{"formula": "chalcopyrite CdSnP2", "measured": "band gap 1.17 eV", "xc": "PBEsol", "calculated smallest direct gap [eV]": 0.356}
{"formula": "rhombohedral InAl4SbAs4", "sg": "R3m, no. 160", "case": "+1% biaxial strain parallel to (11-20), zero out-of-plane strain", "xc": "PET-OMAD-S (machine-learned potential)", "energy relative to the unstrained cell [meV/atom]": 2.181, "mean in-plane stress, positive in tension [GPa]": 1.375}
{"formula": "monoclinic Hf3TaS6Se2", "sg": "C2/m, no. 12", "xc": "LDA", "remark": "doubtful: it includes the strain energy of another functional's geometry", "formation energy [eV per atom]": -1.45}
{"formula": "trigonal strontium lanthanum gold phosphide (SrLaAu2P2)", "sg": "P-3m1, no. 164", "case": "uniaxial strain ∥ [11-20]: -3.6%, transverse dimensions constant", "xc": "PBEsol", "remark": "without LO-TO splitting", "highest zone-center phonon frequency [cm⁻¹]": 297}
{"formula": "indium antimonide (InSb)", "measured": "volume 34.12 Å³/atom (diffraction)", "xc": "r2SCAN", "volume [Å³ per atom]": 35.2}
{"formula": "rhombohedral ordered Sn0.125Si0.875", "sg": "R3, no. 146", "case": "biaxial ε∥ = +4.5%, (0001) plane", "xc": "MS2", "energy relative to the unstrained cell [meV/atom]": 39.00, "mean in-plane stress, positive in tension [GPa]": 6.746}
{"formula": "trigonal Hg3Zn3S5Se", "sg": "P3m1, no. 156", "xc": "Stillinger-Weber (force field)", "lowest optical phonon at the zone centre (negative if imaginary) [cm⁻¹]": 30.75}
{"formula": "rhombohedral intermetallic Sc2MoAl3", "sg": "R-3m, no. 166", "xc": "PET-OMat-S (machine-learned potential)", "lowest optical phonon at the zone centre (negative if imaginary) [cm⁻¹]": 118.9}
{"formula": "rhombohedral GaAl4N2As3", "sg": "R3m, no. 160", "case": "biaxial ε∥ = -0.75%, (0001) plane", "xc": "LDA", "volume [Å³ per atom]": 16.9}
{"formula": "rhombohedral rubidium lithium phosphide (RbLi2P)", "sg": "R-3m, no. 166", "xc": "PBEsol+D3(BJ)", "remark": "without LO-TO splitting", "highest zone-center phonon frequency [cm⁻¹]": 478}
{"formula": "tetragonal intermetallic TaNbCo6Al4", "sg": "I4/mmm, no. 139", "case": "biaxial ε∥ = -1.5%, (001) plane", "xc": "HSEsol", "calculated band gap [eV]": 0.00}
{"formula": "orthorhombic BaMg2SeS2", "sg": "Immm, no. 71", "case": "uniaxial strain ∥ [001]: +1.5%", "xc": "LDA", "volume [Å³ per atom]": 23.1}
{"formula": "tetragonal lanthanum magnesium silicide (LaMg2Si2)", "sg": "I4/mmm, no. 139", "xc": "r2SCAN", "density [g/cm³]": 3.746, "mean distance to the nearest neighbour [Å]": 2.718, "lattice constant a [Å]": 4.339, "lattice constant c [Å]": 11.47, "mean distance from the La site to its 16 nearest neighbours [Å]": 3.447}
{"formula": "trigonal HfSn4Se9Te", "sg": "P3m1, no. 156", "xc": "BEEF-vdW", "calculated band gap [eV]": 0.00}
{"formula": "Cd2HgSSe2", "sg": "P3m1", "xc": "Stillinger-Weber (force field)", "elastic constant C44 [GPa]": 26.59, "Poisson's ratio (Hill average)": 0.278, "longitudinal speed of sound in a polycrystal [km/s]": 3.870, "transverse speed of sound in a polycrystal [km/s]": 2.147, "elastic Debye temperature [K]": 237.8}
{"formula": "rhombohedral In3Ga4P6As", "sg": "R3m, no. 160", "xc": "PBEsol", "calculated smallest direct gap [eV]": 0.653}